DFT results

compound, symmetry, system, functional, remark, result, measured
TiTaO4, P-42_1m, (001) plane strained biaxially by -2.25%, MACE-MPA-0 (machine-learned potential), -, volume 11 Å³ per atom, -
RhIrO4, Pmn21, +1.5% uniaxial strain along [100], PBE, -, density of states within about 0.4 eV of the Fermi level 0.508 states/eV per atom, -
HfZr2TiO8, C222, (001) plane strained biaxially by +2%, PBEsol, -, "energy relative to the unstrained cell 5.729 meV/atom; mean in-plane stress, positive in tension 3.607 GPa", -
Ge2CO2, I-4m2, "-2.4% (001) biaxial strain, out-of-plane dimension fixed", PBE+D3(BJ), -, lowest optical phonon at the zone centre (negative if imaginary) 168.2 cm⁻¹; mean electronic relative permittivity 4.938, -
BaZnO2, P3_121, (0001) plane strained biaxially by +1.5%, CHGNet 0.3.0 (machine-learned potential), -, volume 18 Å³ per atom, unstrained BaZnO2 (P3121): volume 17.00 Å³/atom (diffraction)
Cu2InAlO4, P-3m1, -, LDA, -, lowest optical phonon at the zone centre (negative if imaginary) 36.56 cm⁻¹, -
Ni, Fm-3m, -, PBE, -, volume 11 Å³ per atom, "volume 10.94 Å³/atom (293 K, diffraction)"
InGa2AsSb2, I-4m2, at the lattice parameters of InGa2PSb2, PET-MAD-S 1.6 (machine-learned potential), -, shear modulus (Hill average) 27.72 GPa; Young's modulus (Hill average) 71.87 GPa; elastic constant C11 101.8 GPa; elastic constant C12 28.07 GPa; elastic constant C13 45.99 GPa; elastic constant C33 85.82 GPa, -
TaNbCo6, P-6m2, uniaxial strain ε = +1.5% along [11-20], PET-OMat-S (machine-learned potential), -, "energy relative to the unstrained cell 2.110 meV/atom; uniaxial stress, positive in tension 3.756 GPa", -
NbVCSi, P4/mmm, -, PBE, -, volume 13 Å³ per atom, -
Ta2Nb2CN3, P-6m2, (0001) plane strained biaxially by +1.6%, PW91, doubtful, density of states within about 0.2 eV of the Fermi level 0.393 states/eV per atom, -
Sr2TiGeO6, Fm-3m, at the lattice parameters of Sr2HfGeO6, PBE, -, mean distance to the nearest neighbour 2.148 Å; mean distance from the Ti site to its 6 nearest neighbours 2.021 Å, -
CrMoN2, Cm, "+2.4% (100) biaxial strain, out-of-plane dimension fixed", SCAN, "doubtful: the cells may differ in a second way, such as a distortion that only some of them made, so their differences needn't come from the stated change", density of states within about 0.4 eV of the Fermi level 0.503 states/eV per atom, -
Sr2TiSnO6, Fm-3m, uniaxial strain ε = +3% along [110], rigid-ion Morse (force field), -, volume 13 Å³ per atom, -
Zr2S3Se, Imm2, -, optB88-vdW, doubtful: the gap is so narrow that the bands may be crossed or inverted, calculated band gap 0.1 eV, -
Ba2CdO3, C2/c, -, PBEsol, -, formation energy -2.1 eV per atom, -